DFT results

PBEsol run on fluorite-type PbO2, 1.5 GPa finished: volume = 12.5 Å^3/atom [experiment: PbO2 (P42/mnm) at ambient pressure: volume = 13.88 Å³/atom (diffraction)]
rVV10 run on orthorhombic UO2Br in Cmcm, No. 63, under uniaxial strain of +2.4% in the [100] direction, other dimensions fixed finished: largest single-site spin moment (m_max) = 0.887 μ_B, energy difference ΔE with respect to the unstrained lattice = 12.22 meV/atom, uniaxial normal stress (compression negative) = 7.459 GPa